First-principles data

At the PET-OMAD-S (machine-learned potential) level, ordered Ta0.5Nb0.5N in P3m1 (remark: without LO-TO splitting) shows a highest zone-center phonon frequency of 632 cm-1. At the MACE-MPA-0 (machine-learned potential) level, Ta3ZrSi4 in Cmc2_1 (remark: without LO-TO splitting) shows a highest zone-center phonon frequency of 441 cm-1. According to DFT (LDA), HgCd2BeSe4 in Pmm2 (remark: doubtful; without LO-TO splitting) has a highest zone-center phonon frequency of 492 cm-1. According to PET-OMat-S (machine-learned potential), TaRe in Cmmm (-0.5% uniaxial strain along [010]) (remark: without LO-TO splitting) has a highest zone-center phonon frequency of 196 cm-1. At the DFT-PBEsol level, Na5Cl4Br in R-3m (-0.75% biaxial strain in the (0001) plane) (remark: without LO-TO splitting) shows a highest zone-center phonon frequency of 246 cm-1. According to MACE-MPA-0+D3(BJ) (machine-learned potential), ordered W0.25Mo0.75S2 in Pmm2 (remark: without LO-TO splitting) has a highest zone-center phonon frequency of 484 cm-1. According to PET-MAD-S 1.6+D3(BJ) (machine-learned potential), InBNAs in P-6m2 (remark: without LO-TO splitting) has a highest zone-center phonon frequency of 731 cm-1. According to SevenNet-0 (machine-learned potential), TaScO4 in P2_1/c (remark: without LO-TO splitting) has a highest zone-center phonon frequency of 825 cm-1. At the rev-vdW-DF2 level, PdCl2 in C2/m (remark: without LO-TO splitting) shows a highest zone-center phonon frequency of 319 cm-1. According to MACE-MPA-0 (machine-learned potential), CeNi4Pb in Cmmm (remark: without LO-TO splitting) has a highest zone-center phonon frequency of 257 cm-1. At the PET-OMat-S (machine-learned potential) level, SnAu3Sb in P2/m (remark: without LO-TO splitting) shows a highest zone-center phonon frequency of 140 cm-1. At the SevenNet-l3i5 (machine-learned potential) level, Co3VN in Pm-3m (remark: without LO-TO splitting) shows a highest zone-center phonon frequency of 586 cm-1. At the PET-OMAD-S (machine-learned potential) level, cubic AlLaO3 in Pm-3m (+1.5% uniaxial strain along [111]) (remark: without LO-TO splitting) shows a highest zone-center phonon frequency of 642 cm-1. According to MACE-MPA-0+D3(BJ) (machine-learned potential), RbScH4 in I-4m2 (remark: without LO-TO splitting) has a highest zone-center phonon frequency of 1346 cm-1. According to MACE-MPA-0 (machine-learned potential), BaCaHf2O6 in P4/mmm (remark: without LO-TO splitting) has a highest zone-center phonon frequency of 810 cm-1. At the MACE-MPA-0 (machine-learned potential) level, CuCoLa2Sb4 in P-4m2 (remark: without LO-TO splitting) shows a highest zone-center phonon frequency of 166 cm-1. According to DFT-r2SCAN, Sn2PbSrO6 in P4/mmm (remark: without LO-TO splitting) has a highest zone-center phonon frequency of 755 cm-1. At the DFT-PBEsol level, LiScS2 in R-3m (-3% biaxial strain in the (0001) plane, other dimensions held) (remark: without LO-TO splitting) shows a highest zone-center phonon frequency of 388 cm-1. At the EAM (force field) level, hcp Ag in P63/mmc (-1.2% biaxial strain in the (10-10) plane) (remark: without LO-TO splitting) shows a highest zone-center phonon frequency of 182 cm-1. According to DFT-PBEsol, RuTi in P4/nmm (on the lattice of TiCu) (remark: without LO-TO splitting) has a highest zone-center phonon frequency of 338 cm-1. At the DFT-PBEsol level, Fe3RuSi4 in R3 (+1% biaxial strain in the (0001) plane) (remark: without LO-TO splitting) shows a highest zone-center phonon frequency of 475 cm-1. At the PBE+D3 level, GaIn4P3As2 in R3m (remark: without LO-TO splitting) shows a highest zone-center phonon frequency of 326 cm-1. At the DFT-r2SCAN level, rock-salt CdS in Fm-3m (remark: without LO-TO splitting) shows a highest zone-center phonon frequency of 139 cm-1. As measured, CdS (F-43m) has a highest zone-centre phonon of 246 cm⁻¹ (film, 4.1 nm, 100 K, in situ resonant Raman). According to MACE-MPA-0+D3(BJ) (machine-learned potential), TiZr3O6Se2 in Pm (remark: without LO-TO splitting) has a highest zone-center phonon frequency of 648 cm-1.